First-principles data

Measurements on undoped AgSbO3 (ilmenite, R-3) find a band gap of 2.5 eV (ceramic, 300 K, spectroscopic ellipsometry). According to DFT-HSE06, Bi substituting for Sb in AgSbO3 (C2/m) (1 in 6) has a calculated largest spacing between adjacent energy levels near the Fermi level of 1.519 eV and a calculated E_LUMO − E_HOMO of 1.519 eV.
At the r²SCAN+SOC level, orthorhombic AuRu2Y5 (Fmmm, no. 69) shows an electronic density of states near the Fermi level (within about 0.4 eV) of 0.744 states/eV per atom.
At the DFT-HSE06 level, the (10-11) surface plane of rhombohedral Al2Au3 (R-3m, no. 166) (10.5 Å slab) shows a work function Φ of 4.51 eV.
According to rev-vdW-DF2, a substitutional Pb impurity at the Bi site (PbBi) in monoclinic BiMoTi4 (C2/m, no. 12) (substituted fraction x = 1/6) has an electronic density of states near the Fermi level (within about 0.4 eV) of 0.929 states/eV per atom.
According to DFT-r2SCAN, a neutral Zr vacancy (17-fold site) in Zr5Si3N (P-31m) (54-atom cell, from the pure elements) has a formation enthalpy of 4.52 eV.
According to optB86b-vdW, the (0 0 1) surface plane of orthorhombic GaRu2V2 (Cmcm, no. 63) (8.3 Å slab) has an electronic density of states near the Fermi level (within about 0.2 eV) of 0.909 states/eV per atom.
At the DD-PBE0 level, tetragonal SnAl2Te (I-42d, no. 122) shows a calculated band gap of 1.42 eV.
At the DFT-PBEsol level, the (1 0 0) surface plane of orthorhombic Sr3AsBi (Pmmn, no. 59) (9.6 Å slab) shows an EA of 3.51 eV.
According to DFT-PBEsol, a substitutional Sn impurity at the vanadium site (Sn_V) in orthorhombic VAgCs2S4 (Fddd, no. 70) (x_Sn = 25%) has a calculated largest spacing between adjacent energy levels near the Fermi level of 1.351 eV and a calculated E_LUMO − E_HOMO of 0.000 eV.
At the DFT (LDA) level, the (100) surface of Au2Cu2Sn (P4/mbm) (6.9 Å film) (remark: doubtful: it includes the strain energy of another functional's geometry) shows a surface energy of 1.35 J m-2.
At the PET-OMAD-S (machine-learned potential) level, hexagonal In6Y2La (P6/mmm, no. 191) shows a stiffness matrix element C44 of 43.00 GPa, a Poisson's ratio from the Hill-averaged bulk and shear moduli of 0.306, a v_L (polycrystal) of 3.488 km s⁻¹, a v_t (polycrystal) of 1.843 km s⁻¹ and a Debye temperature from elastic wave velocities of 209.4 K.
According to rev-vdW-DF2, the (100) surface of Sc2S2Se (Immm) (3.7 Å film) (remark: doubtful: it includes the strain energy of another functional's geometry) has a surface energy of 0.84 J m-2.
At the DFT-r2SCAN level, a substitutional Cl impurity at the Se site (ClSe) (site 2 of 5) in monoclinic ordered Cd0.875Zn0.125Se0.625Te0.375 (Pm, no. 6) (substituted fraction x = 1/10) shows a lattice parameter along the a axis of 7.653 angstrom, a lattice parameter b of 4.436 angstrom, a cell length c of 14.45 angstrom, an average bond length at the dopant site (4 nearest neighbors) of 2.817 angstrom and a lattice volume change on a per-atom basis of 1.146 %.
At the evGW@r²SCAN level, a neutral Sn-on-Si antisite (SnSi) (4-fold site) in rhombohedral ordered Sn1.5Ge0.5SiN4 (R3m, no. 160) (28-atom supercell) shows a calculated largest spacing between adjacent energy levels near the Fermi level of 2.472 eV and a calculated E_LUMO − E_HOMO of 2.472 eV.
According to r²SCAN+D3(BJ), a 2D sheet of monoclinic Mo2NbSSe5 (Cm, no. 8) (layer number N = 1) has a formation energy per atom of -0.78 eV per atom.
At the DFT-PBEsol level, cubic Fe8Mn3Si5 (Pm-3m, no. 221) shows a net spin moment of 0.56 μ_B/atom.
According to DFT-r2SCAN, a substitutional Sn impurity at the Sb site (SnSb) (8-fold site) in triclinic InNaSb (P1, no. 1) (substituted fraction x = 1/12) has a substitution energy E_sub of 0.81 eV.
According to HSE06+D3(BJ), monoclinic ordered Al0.25Ga0.75GeSe (Pm, no. 6) has a calculated band gap of 1.18 eV.
At the DFT (LDA) level, hexagonal Ti6SnGePt (P-6, no. 174) (remark: doubtful: it includes the strain energy of another functional's geometry) shows an alloy formation enthalpy from the P-62m parent compounds Ti6Ge2Pt and Ti6Sn2Pt of -5.596 meV per atom.
At the DFT-HSE06 level, Si substituting for S in famatinite Cu3SbS4 (I-42m) (1 in 16) shows a substitution energy E_sub of 2.58 eV.
At the DFT-PBEsol level, the (0 1 0) surface plane of monoclinic ordered GaP0.2As0.6Sb0.2 (Cm, no. 8) (8.1 Å slab) shows an ionization potential of 4.93 eV.
According to DFT-HSE06, the (010) surface of VPd5 (Cmmm) (22.8 Å film) has an electronic density of states near the Fermi level (within about 0.2 eV) of 0.481 states/eV per atom, a spin polarization near the Fermi level of 37.30 % and a largest on-site spin moment of 1.987 Bohr magnetons.
At the HSE12 level, Mo2V2S3Se5 (P3m1) shows a largest on-site spin moment of 1.338 Bohr magnetons.
According to PET-OMAD-S (machine-learned potential), a substitutional vanadium impurity at the Nb site in hexagonal NbYN2 (P6_3/mmc, no. 194) (substituted fraction x = 1/8) has a substitution energy E_sub of 1.17 eV.
At the DFT-HSE06 level, a substitutional P impurity at the C site (PC) (site 1 of 7) in trigonal Mo3W2Nb2C7 (P3m1, no. 156) (x_P = 14.3%) shows an electronic density of states near the Fermi level (within about 0.4 eV) of 0.256 states/eV per atom.
At the DFT-HSE06 level, the (0 1 0) surface plane of monoclinic ordered Mg0.5Zn0.5S0.75Te0.25 (Cm, no. 8) (8.0 Å slab) shows an EA of 3.05 eV.
According to DFT-PBEsol, triclinic TaSiC2 (P1, no. 1) has an electronic density of states near the Fermi level (within about 0.4 eV) of 0.326 states/eV per atom.
According to DFT-PBEsol, the (1 1 0) surface plane of orthorhombic PdTiSi (Pnma, no. 62) (8.0 Å slab) has a work function Φ of 4.11 eV.
At the DFT-PBEsol level, tetragonal MoZrO4 (I4_1/amd, no. 141) shows a hole effective mass (harmonic mean over directions) of 1.957 m_0, a G_H of 128.2 GPa, a Young's modulus (Voigt–Reuss–Hill average) of 332.5 GPa, a stiffness matrix element C11 of 552.2 GPa, a stiffness matrix element C12 of 126.8 GPa and a stiffness matrix element C13 of 137.1 GPa.
At the DFT-PBEsol level, tetragonal CrMo4V4 (I4/mmm, no. 139) shows a formation energy per atom of -0.09 eV per atom.
At the DFT-PBEsol level, a substitutional Cr impurity at the Zr site (CrZr) in tetragonal BZO (I4/mcm, no. 140) (substituted fraction x = 1/8) shows a net spin magnetic moment per cell of 2 Bohr magnetons and a largest on-site spin moment of 1.696 Bohr magnetons.
According to DFT-r2SCAN, the (1 0 0) surface plane of tetragonal Zn3Pt (I4/mmm, no. 139) (9.3 Å slab) has a work function Φ of 4.50 eV.